Computed values

monoclinic Ti3C2O in C2/m by HSE -> bulk modulus 260 GPa
famatinite-type In0.75Ga0.25As in I-42m, +1.5% [001] uniaxial strain by HSE -> calculated band gap 0.48 eV; vs measured: unstrained In0.75Ga0.25As (alloy, F-43m): band gap 0.57 eV (12 K, band-to-band photoluminescence peak)
trigonal BaTeWO6 in P3 by GGA-PBEsol (remark: doubtful: two programs disagree under PBEsol) -> hole mass (harmonic mean over directions) 2.790 m_e
tetragonal Ti4CuNi in P4/mmm by GGA-PBEsol -> volume 14.5 Å³ per atom
orthorhombic AgCu2O4 in Imma, -1.5% biaxial (010) strain at constant perpendicular cell length by GGA-PBEsol -> density of states within about 0.4 eV of the Fermi level 0.462 states/eV per atom, energy relative to the unstrained cell 3.733 meV/atom, mean in-plane stress, positive in tension -2.800 GPa
monoclinic CaMg2S3 in C2/c by GGA-PBEsol -> bulk modulus 71 GPa
rhombohedral KBiHf2O6 in R3 by GGA-PBEsol (remark: doubtful: two programs disagree under PBEsol) -> Poisson's ratio (Hill average) 0.245, longitudinal speed of sound in a polycrystal 5.133 km/s
orthorhombic Ti2Ag in Cmmm by LDA -> magnetic moment 0.00 μB per atom